First-principles data

We ran LMBJ on AgTlGeF6 in P312 and found that its mean electron mass is 0.78 m_e.

When In<sub>4</sub>PAs<sub>2</sub>Sb in P-4m2 is calculated with DFT (r2SCAN), the elastic constant C44 is 35.63 GPa, the Poisson's ratio (Hill average) is 0.288, the Vickers hardness (empirical estimate) is 4.102 GPa, the longitudinal speed of sound in a polycrystal is 4.117 km/s, the transverse speed of sound in a polycrystal is 2.245 km/s and the elastic Debye temperature is 241.7 K.

When Ba<sub>5</sub>V<sub>4</sub>O<sub>15</sub> in P-3m1 is calculated with hybrid DFT (HSE06), the calculated smallest direct gap is 2.649 eV.

When La<sub>3</sub>Cd<sub>2</sub> in I4/mmm is calculated with WC, the density of states within about 0.2 eV of the Fermi level is 1.336 states/eV per atom.

When CdS in P3<sub>1</sub>21 is calculated with AM05, the volume is 22.2 Å³/atom. As measured, CdS (F-43m) has a volume of 24.81 Å³/atom (diffraction).

We ran DFT (r2SCAN) on LiMnSb in P4/nmm (remark: not the ground state; doubtful) and found that its volume is 23.5 Å³/atom.

When NiPtGeO<sub>6</sub> in Cm is calculated with LDA+U, the mean electron mass is 1.60 m_e.

When Cr3MnGa2 in P4mm is calculated with vdW-DF2, the calculated band gap is 0.00 eV.